Calculated properties

At the DFT (PBEsol) level, AuInAt4 in #82 shows a bulk modulus B of 10 GPa. At the PET-OMAD-S (machine-learned potential) level, ordered PbGe0.5Sn0.5 in #25 shows a bulk modulus B of 37 GPa. According to DFT (PBEsol), YTi2Rh3 in P4/mmm has a bulk modulus B of 162 GPa. According to DFT (PBEsol), SrMnIrAs2 in F222 has a bulk modulus B of 85 GPa. According to PET-OMAD-S (machine-learned potential), Mg4Cd2TeSe5 in #1 has a bulk modulus B of 46 GPa. At the SevenNet-l3i5 (machine-learned potential) level, Mg2HgZn3Te6 in #156 shows a bulk modulus B of 37 GPa. At the PET-OMAD-S (machine-learned potential) level, palladium ditelluride in #205 shows a bulk modulus B of 81 GPa. When PdTe2 (trigonal CdI2 type, P-3m1) is measured, the bulk modulus is 102 GPa (high-pressure X-ray diffraction). According to optB88-vdW, RbLi2AsBr6 in #148 has a bulk modulus B of 17 GPa. According to DFT (PBEsol), MgScS2 in #166 has a bulk modulus B of 91 GPa. According to rev-vdW-DF2, SnPtS2Se2 in #8 has a bulk modulus B of 37 GPa. At the hybrid DFT (HSE06) level, BaZrWO6 in P312 shows a bulk modulus B of 92 GPa. At the DFT (PBEsol) level, TiMo2TaSi4 in #25 shows a bulk modulus B of 189 GPa. At the MACE-MPA-0 (machine-learned potential) level, BeCdSn2SbAs3 in #8 shows a bulk modulus B of 53 GPa. At the DFT (PBEsol) level, AlBN2 in #31 shows a bulk modulus B of 258 GPa. At the DFT (PBEsol) level, PbGe4SiN8 in #160 shows a bulk modulus B of 213 GPa. According to PET-MAD-S 1.6 (machine-learned potential), CsLiHfBr4Cl2 in #5 has a bulk modulus B of 13 GPa. According to MACE-MPA-0 (machine-learned potential), Rh2In3Sn in Fmm2 has a bulk modulus B of 79 GPa. According to DFT (r2SCAN), ScGeS in #129 has a bulk modulus B of 93 GPa. According to DFT (PBEsol), SrLuO4 in #8 has a bulk modulus B of 91 GPa. According to DFT (PBEsol), In6PSb5 in #25 has a bulk modulus B of 46 GPa. According to hybrid DFT (HSE06), PdAuIn2 in #123 has a bulk modulus B of 105 GPa. At the DFT (LDA) level, MgLu3N in #221 shows a bulk modulus B of 93 GPa. According to DFT (PBEsol), LaYBi2 in R-3m has a bulk modulus B of 56 GPa. At the PET-OMat-S (machine-learned potential) level, NbAgCo4 in F-43m shows a bulk modulus B of 170 GPa.